Computed values

crystal, symmetry, case, experiment, functional, remark, result
zinc-blende ZnS, F-43m, at 6 GPa, "ZnS (sphalerite, F-43m) at ambient pressure: refractive index 2.368 (visible); ZnS (wurtzite, P63mc) at ambient pressure: size of the birefringence 0.02; ZnS (zincblende, F-43m) at ambient pressure: electronic permittivity 5.07", PBE, -, direction-averaged optical dielectric constant 5.964; direction-averaged n(0) 2.442; linear birefringence (e-ray index minus o-ray index) 0.000
CsCl-type CsI, Pm-3m, -, "electronic permittivity 3 (CsCl type, infrared reflectivity oscillator fit), refractive index 1.84 (emission peak 420 nm)", PBEsol, -, direction-averaged optical dielectric constant 3.504; direction-averaged n(0) 1.872; linear birefringence (e-ray index minus o-ray index) 0.000
BaSrZrSnO₆, P4/nmm, -, -, PBEsol, -, direction-averaged optical dielectric constant 4.513; direction-averaged n(0) 2.124; linear birefringence (e-ray index minus o-ray index) -0.001
beta-Ge₃N₄, -, "(0001) biaxial strain, ε = +3%", unstrained Ge3N4 (Fd-3m): refractive index 2.4 (Brillouin scattering combined with laser ultrasonics), PBE, doubtful, direction-averaged optical dielectric constant 5.612; direction-averaged n(0) 2.369
B3P2N, Cmc21, -, -, PBEsol, doubtful, direction-averaged optical dielectric constant 9.553; direction-averaged n(0) 3.091
wurtzite AlN, P6₃mc, +1.6% uniaxial deformation along [112̄0], unstrained AlN (P63mc): electronic permittivity 4.6, PBE, -, direction-averaged optical dielectric constant 4.538
rock salt NaCl, -, -, "electronic permittivity 2.25 (cubic), refractive index 1.544 (halite, cubic, at 589 nm)", PBE, -, direction-averaged optical dielectric constant 2.480; direction-averaged n(0) 1.575; linear birefringence (e-ray index minus o-ray index) 0.000
tetragonal PbTiO₃, -, "(001) biaxial strain, ε∥ = +1%, ε⊥ = 0", "unstrained PbTiO3 (P4mm): electronic permittivity 6.25, refractive index 2.6977 (at 589 nm)", PBEsol, -, direction-averaged optical dielectric constant 6.130; direction-averaged n(0) 2.476; linear birefringence (e-ray index minus o-ray index) -0.065
GaAl₂As₃, P3m1, -, -, PBEsol, doubtful, direction-averaged optical dielectric constant 11.12; direction-averaged n(0) 3.334
rock salt LiI, -, 3 GPa, "LiI (Fm-3m) at ambient pressure: electronic permittivity 3.8, refractive index 1.955 (at 589 nm, 298 K)", PBEsol, -, direction-averaged optical dielectric constant 4.674; direction-averaged n(0) 2.162; linear birefringence (e-ray index minus o-ray index) 0.000
MgZn₃O₄, Amm2, -, -, PBEsol, doubtful, direction-averaged optical dielectric constant 4.212; direction-averaged n(0) 2.052
Zn₄Te₃S, P4̄3m, -, -, PBEsol, doubtful, direction-averaged optical dielectric constant 8.609